DFT results

Crystal & Space group & Case & Theory & Remark & Result & observed \\
\hline
W$_3$VC$_2$Si$_2$ & P3m1 & - & PBEsol & - & density of states within about 0.2 eV of the Fermi level 0.558 states/eV per atom; shear modulus (Hill average) 104.8 GPa; Young's modulus (Hill average) 275.6 GPa; elastic constant C11 341.3 GPa; elastic constant C12 159.0 GPa; elastic constant C13 227.0 GPa & - \\
CdSnP$_2$ chalcopyrite & - & - & r2SCAN & - & calculated band gap 0.78 eV & band gap = 1.23 eV (77 K, direct, A transition, photoluminescence) \\
BaCuGaSi$_2$ & I-4m2 & - & r2SCAN & without LO-TO splitting & top optical phonon 355 cm⁻¹ & - \\
Sb$_2$S$_2$Te & R-3m & - & rev-vdW-DF2 & - & mean electron mass 0.14 electron masses & - \\
SrCaSn & F-43m & - & HSE06 & - & energy of formation -0.67 eV per atom & - \\
Ba$_2$SrMg & P4/mmm & - & rMS-RPBEl & - & density of states within about 0.2 eV of the Fermi level 1.225 states/eV per atom; mean Fermi velocity 2.613 10⁵ m/s & - \\
SrPbTi$_2$SnO$_8$ & Cm & with the lattice vectors of SrCaTi$_2$SnO$_8$ & r2SCAN & without LO-TO splitting & top optical phonon 688 cm⁻¹ & - \\
Sr2ZnGe3 & Cm & - & PET-OMat-S (machine-learned potential) & - & bulk modulus 35 GPa & - \\
MgCuP & P4/nmm & - & PBEsol & without LO-TO splitting & top optical phonon 344 cm⁻¹ & - \\
Ca$_3$Ga$_2$As$_4$ & C2/c & - & MGGAC & - & mean electron mass 0.43 electron masses & - \\
Hf$_4$N$_3$ & I4/mmm & - & PET-MAD-S 1.6 (machine-learned potential) & - & volume 13.2 Å³ per atom & - \\
BiCuO$_4$ & Cmmm & (001) biaxial strain, ε$_∥$ = +1%, ε$_⊥$ = 0 & PET-OMat-S (machine-learned potential) & - & lowest optical phonon at the zone centre (negative if imaginary) 53.00 cm⁻¹ & - \\
Mg$_2$NiPd & Fm-3m & - & optPBE-vdW & - & lowest optical phonon at the zone centre (negative if imaginary) 121.5 cm⁻¹ & - \\
Mg$_2$AgAlSe$_4$ & I-42m & - & PBEsol & - & lowest optical phonon at the zone centre (negative if imaginary) 42.50 cm⁻¹; mean electronic relative permittivity 5.849; long-wavelength refractive index (mean over directions) 2.418; birefringence (extraordinary less ordinary index) -0.064 & - \\
LaIBr$_2$ & Cmc2$_1$ & +2% strain along [100], no Poisson relaxation & PBEsol+D3(BJ) & - & calculated band gap 2.61 eV & - \\
half-Heusler ZrCoSb & - & - & RS-DDH & - & calculated band gap 1.40 eV & - \\
NbRhPb & F-43m & - & LDA & - & energy of formation -0.18 eV per atom & - \\
Cs$_2$AsCl$_5$ & I4mm & - & vdW-DF-cx & - & calculated smallest direct gap 3.262 eV & - \\
Ta$_5$NbN$_6$ & Imm2 & - & PET-MAD-S 1.6 (machine-learned potential) & - & volume 11.4 Å³ per atom & - \\
AsSI & C2/m & - & vdW-DF3-opt2 & - & volume 27.4 Å³ per atom & - \\
SrRh$_3$Sn$_2$ & P6mm & with the lattice vectors of CaRh$_3$Sn$_2$ & r2SCAN & - & density of states within about 0.2 eV of the Fermi level 0.469 states/eV per atom; Drude plasma energy (mean over directions) 4.642 eV; Drude plasma energy (in the basal plane) 2.741 eV; Drude plasma energy (along c) 7.043 eV; resistivity times mean free path, ρλ (mean over directions) 14.88 10⁻¹⁶ Ω m²; resistivity times mean free path, ρλ (in the basal plane) 32.01 10⁻¹⁶ Ω m² & - \\
ZnAlBTe$_4$ & I-4 & - & LDA+U & - & volume 26.7 Å³ per atom & - \\
LaPdNi$_4$ & Cmmm & - & r2SCAN & - & energy of formation -0.33 eV per atom & - \\
SnHgZn3S3Te2 & Cm & - & r2SCAN+rVV10 & - & energy of formation -0.50 eV per atom & - \\
InMnVBr$_6$ & P312 & - & r2SCAN & - & bulk modulus 21 GPa & - \\
GaAlP$_2$ & C2/m & at a pressure of 0.5 GPa & r2SCAN & doubtful & mean electronic relative permittivity 10.29; long-wavelength refractive index (mean over directions) 3.208 & - \\
BeZnS$_2$ & P-4m2 & (001)-plane biaxial strain: -3% & PET-OMat-S (machine-learned potential) & - & energy relative to the unstrained cell 12.16 meV/atom; mean in-plane stress, positive in tension -3.889 GPa & - \\
HfTi$_2$Fe$_3$Al$_6$ & Imm2 & - & rev-vdW-DF2 & doubtful & mean electron mass 3.20 electron masses & - \\
Sc$_2$SbBi & P6$_3$/mmc & (0001)-plane biaxial strain: +1.5% & PBEsol & without LO-TO splitting & top optical phonon 244 cm⁻¹ & - \\
Zr$_2$Ta$_3$Nb$_3$O$_{12}$ & P1 & - & r2SCAN & - & mean electronic relative permittivity 6.292; long-wavelength refractive index (mean over directions) 2.508 & - \\
SiO$_2$ & Pbca & - & r2SCAN+SOC & - & calculated smallest direct gap 6.874 eV & SiO2 (P42/mnm): optical gap = 8.75 eV (single crystal, 290 K, optical absorption threshold) \\
MgZnO$_2$ & R3m & (10-10)-plane biaxial strain: +3.6% & r2SCAN & - & lattice constant c 16.29 Å; density 4.132 g/cm³; mean distance to the nearest neighbour 1.988 Å; shortest distance from O to its first shell of neighbours 1.974 Å; longest distance from O to its first shell of neighbours 2.013 Å; strain normal to the (10-10) plane -3.630 % & - \\